Computed values

Al6As5Sb in Pmm2, No. 25 | r²SCAN | computed largest energy gap near the Fermi level 1.182 eV | computed energy of the lowest unoccupied state relative to the highest occupied state 1.182 eV
Sr4CaO5 in I4/m, (110) surface, 16.9 Å film | HSE | computed band gap E_g 3.35 eV
Pt3Pd5 in R-3m, neutral Pd vacancy (site 1 of 3), 32-atom cell, Pt-rich | HSE (remark: doubtful: it includes the strain energy of another functional's geometry) | ΔE_f 0.82 eV
TiZr2GeO8 in Imm2, No. 44 | r²SCAN | mean atomic volume 11.4 Å^3/atom
ordered Hf0.2Zr0.4Ti0.4N in I4mm, No. 107, (110) surface, thickness t = 6.6 Å | GGA-PBEsol | DOS within ~0.2 eV of E_F 0.393 states/eV per atom
AlLaCaS4 in P21/m, No. 11 | GGA-PBEsol | computed band gap E_g 1.38 eV
V2CaO5 in Pmmn, No. 59 | HSE03 (remark: not the ground state) | computed energy of the lowest unoccupied state relative to the highest occupied state 2.783 eV | largest local magnetic moment (spin contribution) 1.008 Bohr magnetons
orthorhombic VInO4, sodium incorporated on the indium sublattice (Na_{In}), substitution level 1/6 | r²SCAN+rVV10 | substitution energy 4.65 eV
GaCu2Mn in Fm-3m, No. 225 | GGA-PBEsol | compression modulus 144 GPa
TiCoNiCu in P4mm | PET-OMat-S (machine-learned potential) | G_H 51.95 GPa | Young's modulus (Voigt–Reuss–Hill average) 141.2 GPa | second-order elastic constant C11 203.4 GPa | second-order elastic constant C12 186.0 GPa | second-order elastic constant C13 113.2 GPa | second-order elastic constant C33 271.1 GPa
Zr6C3O2 in C2/m, No. 12 | MACE-MPA-0 (machine-learned potential) | G_H 99.91 GPa | Young's modulus (Voigt–Reuss–Hill average) 253.1 GPa | VRH Poisson's ratio 0.267 | isotropic aggregate V_P 6.860 km s⁻¹ | transverse wave speed c_T in a polycrystalline solid 3.869 km s⁻¹ | elastic Debye temperature θ_D 532.7 K
Ca2PdAl3 in P63/mmc, Na substituting for Ca, 1 in 12 | GGA-PBEsol | DOS within ~0.4 eV of E_F 0.427 states/eV per atom
ZnAu4 in R-3m, No. 166, (0001) surface, thickness t = 11.4 Å | r²SCAN+D4 | surface energy per unit area 1.00 J/m^2
Al6Cu2Ru3Co in I4mm, No. 107 | r²SCAN | mean atomic volume 12.8 Å^3/atom
ZnPdIr2Sc4 in R-3m, No. 166 | GGA-PBEsol | DOS within ~0.4 eV of E_F 0.565 states/eV per atom
CuPt7 in Fm-3m, No. 225, antimony incorporated on the platinum sublattice (Sb_{Pt}) (next to 2 Cu and 10 Pt), substitution level 1/28 | r²SCAN | DOS within ~0.4 eV of E_F 0.998 states/eV per atom
Al3Co3Si in R-3m, No. 166, arsenic incorporated on the silicon sublattice (As_{Si}), substitution level 1/4 | LDA (remark: doubtful) | total magnetic moment per cell 0.008 Bohr magnetons
Sn3GaLa4 in Pmm2, No. 25, zinc incorporated on the tin sublattice (Zn_{Sn}) (site 2 of 3), substitution level 1/12 | GGA-PBEsol | substitution energy 1.66 eV
NbMo2ReTe8 in Pmm2, As substituting for Te (site 4 of 4), 1 in 32 | r²SCAN+rVV10 | substitution energy 0.79 eV
AgS2 in Fmmm, sheet, 2 layers | HSE06+D3(BJ) | computed minimum direct band gap 1.095 eV
Bi2Pt2HfMg in Fdd2, No. 43, neutral interstitial hafnium (Hf_{i}), 24-atom cell, chemical potentials of the pure elements | GGA-PBEsol | ΔE_f 2.22 eV
SnMo3S4Se4 in P3m1, No. 156, arsenic incorporated on the sulfur sublattice (As_{S}) (site 2 of 4), substitution level 1/12 | LDA | DOS within ~0.4 eV of E_F 0.233 states/eV per atom
AlZnSbTe in R3m, No. 160, (11-20) surface, thickness t = 6.5 Å | LAK | ionization potential 5.25 eV
AgHgPS4 in Pc, Cl substituting for S (site 1 of 4), 1 in 16 | HSE | computed largest energy gap near the Fermi level 1.927 eV | computed energy of the lowest unoccupied state relative to the highest occupied state 0.000 eV; vs experiment: undoped AgHgPS4 (Pc): band gap = 2.63 eV (optical band gap)